DFT results

In experiments on ZrSe2 (P-3m1), the ionisation energy is 6.12 eV (single crystal, (001) face, photoemission) and the electron affinity is 5.02 eV ((001) face, photoemission threshold minus known band gap). At the HSE06, as a correction to r2SCAN+rVV10 level, the (0001) face of 1T-ZrSe₂ shows an ionisation energy by HSE06 of 6.16 eV and an electron affinity by HSE06 of 5.11 eV.